crystal  space group  method  heat of formation [eV per atom]  experimental value
ZrMn2  Fd-3m  r2SCAN  0.00  ZrMn2 (P63/mmc): formation enthalpy -74.1 kJ/mol (powder, high-temperature direct synthesis calorimetry)
MgZnLa2In2  Immm  PBEsol  -0.35  -
Al2ZnTa  No. 139  vdW-DF3-opt2  -0.19  -
NbMoRu2Co4  Cmmm  SevenNet-0 (machine-learned potential)  -0.05  -